DFT results

O3-NaRhO2, +1.5% biaxial strain in the (0001) plane, other dimensions held by r2SCAN -> calculated band gap 1.55 eV [experiment: unstrained NaRhO2 (R-3m): band gap = 1.8 eV (298 K, UV-vis diffuse reflectance)]
InBi3Te3 in R3m, +3% biaxial strain in the (0001) plane by optB88-vdW -> calculated band gap 0.00 eV